## orthorhombic O18 Pb2 Se5 V3 in #62
B3LYP results
formation energy: -1.5 eV per atom

## bismuthinite (bismuth sulfide) in #62
vdW-DF-cx results
formation energy: -0.4 eV per atom
expt.: formation enthalpy -143 kJ/mol

## hexagonal Mo3 O8 Zn2 in #186
LDA results
formation energy: -2.1 eV per atom

## mullite-type BiMn₂O₅
SCAN results
formation energy: -1.9 eV per atom

## hexagonal Ba4 Cl2 Ge3 S9 in #173
HSE06 results
formation energy: -1.5 eV per atom

## åkermanite (dicalcium magnesium disilicate)
revPBE results
formation energy: -2.8 eV per atom
expt.: formation enthalpy -3877.2 kJ/mol (akermanite, 298 K)

## tetragonal zirconium silicon sulfide (ZrSiS) in #129
SCAN results
formation energy: -1.4 eV per atom

## CuAl2O4 in Fd-3m
PBEsol results
formation energy: -2.3 eV per atom
expt.: formation enthalpy -1824 kJ/mol (powder, DSC of the reaction with CO)

## triclinic Cs1 Cu1 S6 in #2
optB88-vdW results
formation energy: -0.4 eV per atom

## CsCl-type ScIr
HSEsol results
formation energy: -1.2 eV per atom
expt.: formation enthalpy -180 kJ/mol (give or take 0.031, by direct synthesis calorimetry)

## Pd2In3 in P-3m1
r²SCAN+D3 results
formation energy: -0.6 eV per atom
expt.: formation enthalpy -285 kJ/mol (at 300 K, by direct drop calorimetry)

## calomel (mercurous chloride)
r²SCAN+D4 results
formation energy: -0.7 eV per atom
expt.: formation enthalpy -265.2 kJ/mol for Hg2Cl2 (compiled standard thermodynamic table)

## type-I clathrate Ba₄Au₃Ge₂₀
revPBE results
formation energy: -0.3 eV per atom

## perovskite potassium zinc fluoride
r²SCAN+D4 results
formation energy: -2.9 eV per atom

## orthorhombic potassium peroxide (K₂O₂) in #64
BEEF-vdW, with its ensemble's spread results
formation energy: -1.1 eV per atom
expt.: formation enthalpy -495.8 kJ/mol (298 K)

## monoclinic Br2 Hg3 Se2 in #12
PBE0 results
formation energy: -0.5 eV per atom